Calculated properties

At the DFT (PBE) level, monoclinic MoW2Nb in Pm (+1.5% [100] uniaxial strain) shows an average DOS within approximately ±0.2 eV of the Fermi level of 0.423 states/eV per atom, a ⟨v_F⟩ of 7.405 10⁵ m/s, a strain energy of 2.591 meV per atom and a longitudinal stress in uniaxial tension (+) or compression (−) of 3.524 GPa.

At the PET-OMat-S (machine-learned potential) level, tetragonal SnRu2PbO6 in P4/mmm (remark: without LO-TO splitting) shows a highest phonon wavenumber at q = 0 (without LO–TO splitting) of 630 cm^-1.

At the SevenNet-l3i5 (machine-learned potential) level, orthorhombic Ti3ZrSi8 in Amm2 shows a mean atomic volume of 15.0 A^3/atom.

At the PW91 level, trigonal HgGeBi2 in P3m1 (remark: doubtful: it includes the strain energy of another functional's geometry) shows a formation energy of 0.27 eV/atom.

At the r2SCAN meta-GGA level, Sc2AgGeN4 in P-6m2 (+2.25% shear strain between [0001] and [11-20]) (remark: doubtful) shows an average DOS within approximately ±0.2 eV of the Fermi level of 0.173 states/eV per atom.

According to optB88-vdW, zinc-blende gallium(III) arsenide in F-43m has a formation energy of -0.36 eV/atom. Experimentally, it has a formation enthalpy of -71 kJ/mol (298 K).

At the DFT (PBEsol) level, CdGa2S4 in Fd-3m (+1.2% uniaxial strain along [001]) (remark: doubtful) shows a m_h* (harmonic average over directions) of 0.667 m0. In experiments on unstrained CdGa2S4 (I-4), the hole mass is 0.59 m_e (single crystal, 10 K, analysis of measured exciton spectra).

According to DFT (PBEsol), rhombohedral ScLiS2 in R-3m (biaxial ε_∥ = -2%, (0001) plane) has a strain energy of 7.114 meV per atom and an avg. in-plane stress (+ = tension) of -3.330 GPa.

According to DFT (PBE), orthorhombic Zr2NTe in Pmm2 (biaxial ε_∥ = -1.5%, (100) plane) has an average DOS within approximately ±0.2 eV of the Fermi level of 0.565 states/eV per atom, a strain energy of 7.488 meV per atom and an avg. in-plane stress (+ = tension) of -4.339 GPa.

At the DFT-LDA level, a sheet of MoWSe3Te shows a calculated E_g^dir of 1.389 eV.

At the DFT (PBEsol) level, rhombohedral SbInNi2O6 in R3 (biaxial ε_∥ = +3%, (0001) plane) shows an ε_⊥ (normal to the (0001) plane) of -3.325 %.

According to rev-vdW-DF2, orthorhombic MoTeO6 in Pmn21 has a cell length a of 3.779 Å, a b of 13.53 Å, a lattice constant c of 3.808 Å, a mass density of 5.451 g/cm³, an avg. NN distance r_NN of 1.843 Å and a minimum first-shell coordination distance d_min of O of 1.686 Å.

According to r2SCAN meta-GGA, B20 CoGe in P213 (at 8 GPa) has a cell length a of 4.518 Å, a mass density of 9.478 g/cm³, an avg. NN distance r_NN of 2.344 Å, a minimum first-shell coordination distance d_min of Co of 2.344 Å, a maximum distance from Co to its first-shell neighbors of 2.773 Å and a relative change in volume ΔV/V_0 of -3.945 %. In the lab, CoGe (B20 (FeSi type), P213) at ambient pressure shows a = 4.631 Å (X-ray powder diffraction). In the lab, CoGe (Ni3Sn4 type, C2/m) at ambient pressure shows a density of 8.24 g/cm³ (pycnometric).

According to HSE06 hybrid DFT, a sheet of GST124 (remark: doubtful: the step to a band edge, which was taken from another method's bands, may not hold here) has a calculated E_g^dir of 0.692 eV.

According to DFT (PBEsol), Al2GeSiO7 in Cm has a formation energy of -2.61 eV/atom.

At the DFT (PBE) level, rhombohedral CrCuAsI in R3m shows a mean atomic volume of 22.9 A^3/atom.

At the PBE+D3(BJ) level, trigonal Nb2O3Se in P3m1 (biaxial ε_∥ = +3%, (0001) plane) shows a cell length a of 3.157 Å, a lattice constant c of 10.28 Å, a mass density of 5.855 g/cm³, an avg. NN distance r_NN of 2.200 Å, a minimum first-shell coordination distance d_min of O of 2.071 Å and a maximum distance from O to its first-shell neighbors of 2.306 Å.

At the SevenNet-l3i5 (machine-learned potential) level, Cd3Zn5S8 in P3m1 shows a bulk elastic modulus of 61 GPa.

At the DFT (PBEsol) level, monoclinic Cd2MgSeTe2 in Cm (-1.5% [010] uniaxial strain) (remark: doubtful) shows a low-frequency dielectric constant of 10.1.

According to WC, cubic CoHfSi in F-43m has an average DOS within approximately ±0.2 eV of the Fermi level of 1.718 states/eV per atom, a ⟨v_F⟩ of 1.642 10⁵ m/s, a spin polarization near the Fermi level of -8.68 % and a maximum atom-resolved spin moment of 0.175 μB.

At the r2SCAN meta-GGA level, hexagonal ScGa2N3 in P63mc (at the lattice parameters of Ga2AlN3) shows an average ε_∞ of 5.691, a directionally averaged long-wavelength refractive index of 2.386 and a signed birefringence (n_ε − n_ω) of -0.006.

According to DFT (PBE), HfZr2TiO8 in I-42m (+3% uniaxial strain along [100], other dimensions held) has a calculated bandgap energy of 3.35 eV.

At the DFT (PBEsol) level, trigonal CrMo2Ti3N6 in P3m1 (at the lattice parameters of Hf3Mo2CrN6) shows a net magnetization of 0.17 Bohr magnetons per atom.

According to PET-OMAD-S (machine-learned potential), vanadium aluminum carbide MAX phase in P63/mmc (biaxial ε_∥ = +1%, (0001) plane) has a mean atomic volume of 11.8 A^3/atom.

According to HSE06 hybrid DFT, orthorhombic SnTiSrBaO6 in Pmm2 has a calculated bandgap energy of 4.75 eV.

At the rev-vdW-DF2 level, Cu2SeCl2 in Pmmm shows a formation energy of -0.34 eV/atom.

At the LAK level, monoclinic Ti3HfO8 in P2/m (remark: doubtful: it includes the strain energy of another functional's geometry) shows a formation energy of -3.51 eV/atom.

According to DFT-LDA, orthorhombic Ga4P3Sb in Amm2 (at the lattice parameters of Ga4P3As) has a lowest optical-branch frequency at the BZ center (negative for an imaginary mode) of 18.57 cm^-1.

At the DFT (PBE) level, cubic FeCo in Pm-3m shows an average DOS within approximately ±0.2 eV of the Fermi level of 0.643 states/eV per atom, a ⟨v_F⟩ of 3.743 10⁵ m/s, a spin polarization near the Fermi level of -54.25 %, a maximum atom-resolved spin moment of 2.857 μB and a relative energy vs. the P-6m2 polymorph of -307.6 meV per atom. As measured, it has an ordered moment of 3 μB (CuZn type, for Fe, ordered state).

According to DFT (PBEsol), rutile NbO2 in P42/mnm has an average DOS within approximately ±0.2 eV of the Fermi level of 0.495 states/eV per atom and a relative energy vs. the C2/m polymorph of -14.53 meV per atom.

According to SevenNet-0 (machine-learned potential), rhombohedral RuBi2ScO6 in R3 has a mean atomic volume of 13.4 A^3/atom.

At the PET-OMat-S (machine-learned potential) level, monoclinic Al2Au2YK in Cm shows a formation energy of -0.36 eV/atom.